Calculated properties

crystal, space group, case, functional, computed smallest direct gap [eV], measured
ZrSiC2, P3m1, +2.4% uniaxial strain along [11-20], GGA-PBE, 1.020, -
boron nitride (BN), F-43m, at 4 GPa, GW (G0W0@PBEsol), 11.13, "BN (hexagonal (h-BN), P63/mmc): smallest direct gap = 6.4 eV (film, 300 K, photocurrent spectroscopy)"
HfSiC2, P3m1, "+3% uniaxial strain along [1-100], other dimensions held", GGA-PBE, 1.619, -
RbBiS2, R-3m, -, GW (G0W0@PBEsol), 2.484, -
BaGaSiH, P3m1, -, LAK, 1.466, -
rock-salt KBr, Fm-3m, -, r²SCAN+rVV10, 5.048, band gap = 7.4 eV
lithium zirconium nitride (Li2ZrN2), P-3m1, -, GW (G0W0@PBEsol), 3.356, -
hexagonal yttrium oxysulfide, -, -, GGA-PBE, 3.348, -
BAlP2, P-4m2, -, GW (G0W0@PBEsol), 1.274, -
fluorite cadmium fluoride, -, +0.8% biaxial strain in the (001) plane, GW (G0W0@PBE), 6.096, unstrained CdF2 (Fm-3m): smallest direct gap = 8.7 eV
LiBaBi, P6_3/mmc, on the lattice of LiBaSb, HSE06@PBE, 1.097, -
rock salt strontium telluride, -, -, r²SCAN, 2.919, smallest direct gap = 3.6 eV (optical spectroscopy)